Computed values

When Si3C [Imm2] is calculated with HSE06, the calculated electronic band gap is 0.00 eV.

We ran PBEsol on CdCN2 [R-3m] ((0001) plane strained biaxially by +1%) and found that its V/N is 13.2 Å³/atom. When unstrained CdCN2 (R-3m) is measured, the volume is 13.10 Å³/atom (diffraction).

We ran PET-MAD-S 1.6 (machine-learned potential) on InGa5AlSb7 [R3m] (remark: without LO-TO splitting) and found that its highest-frequency Γ mode without LO–TO splitting is 319 cm⁻¹.

When TiSiC2 [R3m] is calculated with HISS, the calculated direct gap E_g,dir is 2.293 eV, the hole effective mass (harmonic mean over directions) is 0.713 m_0, the G_VRH is 85.43 GPa, the Young's modulus E in the Hill approximation is 225.7 GPa, the elastic stiffness c11 is 393.5 GPa and the elastic stiffness c12 is 122.1 GPa.

When CuVO3 [Cmcm] is calculated with PBEsol, the ΔE_f is -1.71 eV atom⁻¹.

When NbMoSe2Te2 [P3m1] is calculated with r²SCAN+rVV10, the calculated electronic band gap is 0.00 eV.

We ran r²SCAN+rVV10 on SnWS4 [Cm] and found that its mean density of states in a window of roughly ±0.2 eV centred on E_F is 0.257 states/eV per atom.

We ran mBEEF on HfRuNiAl [F-43m] and found that its ΔE_f is -0.76 eV atom⁻¹.

We ran r2SCAN on Sc2Se2Te [Immm] and found that its mass per unit volume is 4.610 g/cc, its mean distance to the closest neighbouring atom is 2.739 angstrom, its lattice parameter a is 3.981 angstrom, its length of lattice vector b is 5.370 angstrom, its c-axis lattice parameter is 12.65 angstrom and its mean distance between the scandium site and the 6 closest atoms is 2.768 angstrom.

When La2Ni2Al [Immm] is calculated with r2SCAN, the minimum optical phonon frequency ω_min at the Γ point (imaginary modes negative) is 74.10 cm⁻¹.

We ran MS0 on CaCuP [P63/mmc] and found that its ΔE_f is -0.86 eV atom⁻¹.

We ran HSE06 on Sc2SbSe [R-3m] and found that its ΔE_f is -1.44 eV atom⁻¹.

When AuGaSiSe4 [I-4] is calculated with HISS, the calculated electronic band gap is 2.52 eV.

When NiCuTe [F-43m] ((001) plane strained biaxially by -3%) is calculated with PBEsol, the mean density of states in a window of roughly ±0.2 eV centred on E_F is 0.494 states/eV per atom, the Fermi velocity averaged over the Fermi surface is 5.893 10⁵ m/s, the strain-induced change in total energy is 7.940 meV per atom and the mean biaxial stress (tension positive) is -2.204 GPa.

When Ti4NiCu [P4/mmm] is calculated with PBEsol, the incompressibility is 145 GPa.

When SrTaNO2 [P4mm] is calculated with SCAN, the m_e* is 0.51 m_0.